DFT results

Crystal  Space group  Case  Functional  Remark  Result  lab value
TaCoNiAl  F-43m, no. 216  Zr at the Ta position, on 1 of 8 sublattice sites  PBEsol  -  density of states N(E) averaged over approximately E_F ± 0.4 eV 0.840 states/eV per atom; spin polarization near E_F -4.88 %; total spin magnetic moment of the cell 1.984 μ_B; maximum local spin moment 0.502 μ_B  -
Fe3SnC  Pm-3m, no. 221  In at the Sn position, on 1 of 8 sublattice sites  PBEsol  doubtful: the cells may be in different spin or electronic states, so their differences needn't come from the stated change  density of states N(E) averaged over approximately E_F ± 0.4 eV 1.093 states/eV per atom  -
Mg2RuCoSb2  C2/c, no. 15  Cu at the Co position, on 1 of 4 sublattice sites  HSE06  doubtful: it includes the strain energy of another functional's geometry  substitution energy -0.87 eV  -
Pd2Ni  C2/m, no. 12  Co at the Pd position (12-fold site), on 1 of 24 sublattice sites  PBEsol  -  substitution energy 0.12 eV  -
ScNbO4  I41/a, no. 88  -  HSE06  -  theoretical E_g 4.95 eV  ScNbO4 (P2/c): optical gap 4.8 eV (from a fit with excitons, not a Tauc plot, at room temperature, by diffuse reflectance, on a powder)
Cs2GeSeTe  P21/m, no. 11  (0 1 0) surface, slab thickness = 4.4 Å  HSE06  doubtful: it includes the strain energy of another functional's geometry  surface energy γ 0.10 J/m²  -
Sc3AsS2  P-3m1  -  r2SCAN  -  lattice parameter a 3.750 Å; c-axis lattice parameter 9.176 Å; density ρ 4.071 g/cm³; mean nearest-neighbour distance 2.643 Å; smallest interatomic separation 2.626 Å  -
wurtzite-derived ZnSiN2  -  B at the Zn position, on 1 of 8 sublattice sites  PET-OMat-S (machine-learned potential)  -  substitution energy 1.51 eV  -
Zr2NiAsP  P63/mmc, no. 194  neutral antisite Ni on the As sublattice, supercell size: 30 atoms  HSEsol  -  density of states N(E) averaged over approximately E_F ± 0.4 eV 0.330 states/eV per atom  -
TiS2  I41/amd, no. 141  Sn at the Ti position, on 1 of 8 sublattice sites  HSE06  doubtful: it includes the strain energy of another functional's geometry  substitution energy 3.54 eV  -
Pb4Sn4Se2Te3S3  Pm, no. 6  -  HSE06  -  median optical transition energy 2.053 eV  -
CaSc2Cu9  C2/m, no. 12  neutral Sc vacancy, supercell size: 36 atoms  HSEsol  doubtful: the k-mesh, or the interpolation on it, may be too coarse  density of states N(E) averaged over approximately E_F ± 0.4 eV 0.432 states/eV per atom  -
alpha-TeVO4  P21/c  -  r²SCAN+D3(BJ)-ATM  -  maximum local spin moment 0.805 μ_B  -
In5N3As2  R-3m, no. 166  (11-20) surface, slab thickness = 3.5 Å  HSE06  doubtful: this k-mesh is coarse for a metal  electron affinity 4.32 eV  -
ZrTi2Al5  I4/mmm, no. 139  -  HSE06  -  density of states N(E) averaged over approximately E_F ± 0.4 eV 0.368 states/eV per atom  -
Si2CN4  Pc, no. 7  Li at the Si position, on 1 of 8 sublattice sites  PBEsol  doubtful: it relaxed to a cell whose proportions differ from the given one's by over 8%  total spin magnetic moment of the cell 1.045 μ_B; maximum local spin moment 0.304 μ_B  -